First-principles data

With r²SCAN, Reuss's bound at 300 K, we obtain for G-phase Ti₆Ni₇Al₁₆ a BR (300 K, r2SCAN) of 137.8 GPa.
Calculations on antifluorite Mg₂Si with r²SCAN, Reuss's bound at 300 K yield a BR (300 K, r2SCAN) of 55.3 GPa. Experiment gives it a bulk modulus of 55 GPa.
With r²SCAN, Reuss's bound at 300 K, we obtain for Fe1 Si2 V1 (space group P2₁) a BR (300 K, r2SCAN) of 155.4 GPa.
With r²SCAN, Reuss's bound at 300 K, we obtain for La1 Mg2 Ni9 (space group R3̄m) a BR (300 K, r2SCAN) of 131.1 GPa.
With r²SCAN, Reuss's bound at 300 K, we obtain for S2 Sc3 Se1 (space group P3̄m1) a BR (300 K, r2SCAN) of 93.8 GPa.
Calculations on Sc4Ir2Pd (space group R-3m) with r²SCAN, Reuss's bound at 300 K yield a BR (300 K, r2SCAN) of 123.2 GPa.
With r²SCAN, Reuss's bound at 300 K, we obtain for Co1 Ga1 Mn1 (space group I4mm) a BR (300 K, r2SCAN) of 141.7 GPa.
With r²SCAN, Reuss's bound at 300 K, we obtain for Sc1 Sr1 Te4 Y1 (space group P2/m) a BR (300 K, r2SCAN) of 32.0 GPa.
With r²SCAN, Reuss's bound at 300 K, we obtain for Cu2 Ni1 O4 Sn1 (space group P2/m) a BR (300 K, r2SCAN) of 133.9 GPa.
Calculations on Co7 Ni1 Si16 (space group Fm3̄m) with r²SCAN, Reuss's bound at 300 K yield a BR (300 K, r2SCAN) of 187.1 GPa.
With r²SCAN, Reuss's bound at 300 K, we obtain for Hf3 La1 N4 (space group R3̄m) a BR (300 K, r2SCAN) of 213.2 GPa.
Calculations on Fe2Ni3 (space group C2/m) with r²SCAN, Reuss's bound at 300 K yield a BR (300 K, r2SCAN) of 187.8 GPa.
With r²SCAN, Reuss's bound at 300 K, we obtain for Ni2 Si2 Zn1 (space group P3̄m1) a BR (300 K, r2SCAN) of 157.7 GPa.
With r²SCAN, Reuss's bound at 300 K, we obtain for In1 N2 Ti3 (space group P6₃/mmc) a BR (300 K, r2SCAN) of 169.4 GPa.
Calculations on type-I clathrate K₄Si₂₃ with r²SCAN, Reuss's bound at 300 K yield a BR (300 K, r2SCAN) of 76.5 GPa. As measured, it has a bulk modulus of 86 GPa (clathrate, 298 K, XRD).
Calculations on ScCo2Sn2 (space group Pmmn) with r²SCAN, Reuss's bound at 300 K yield a BR (300 K, r2SCAN) of 92.9 GPa.
With r²SCAN, Reuss's bound at 300 K, we obtain for CrVO4-type InVO₄ a BR (300 K, r2SCAN) of 80.0 GPa. When InVO4 (Cmcm) is measured, the bulk modulus is 69 GPa (powder, synchrotron X-ray diffraction in a diamond-anvil cell).
With r²SCAN, Reuss's bound at 300 K, we obtain for C15 CaNi2 (space group Fd-3m) a BR (300 K, r2SCAN) of 93.7 GPa.
Calculations on stannite Cu₂HgSiTe₄ with r²SCAN, Reuss's bound at 300 K yield a BR (300 K, r2SCAN) of 51.2 GPa.
Calculations on half-Heusler TaRuSb with r²SCAN, Reuss's bound at 300 K yield a BR (300 K, r2SCAN) of 187.3 GPa.
Calculations on Cr4 Ge1 Se8 (space group F4̄3m) with r²SCAN, Reuss's bound at 300 K yield a BR (300 K, r2SCAN) of 51.1 GPa.
With r²SCAN, Reuss's bound at 300 K, we obtain for Fe1 Ga2 Zr6 (space group P6̄2m) a BR (300 K, r2SCAN) of 100.4 GPa.
Calculations on Mo3Si4 (space group I4/mmm) with r²SCAN, Reuss's bound at 300 K yield a BR (300 K, r2SCAN) of 218.4 GPa.
Calculations on zircon-type YAsO₄ with r²SCAN, Reuss's bound at 300 K yield a BR (300 K, r2SCAN) of 131.5 GPa. In experiments on it, the bulk modulus is 142 GPa (zircon, powder, 300 K, high-pressure XRD).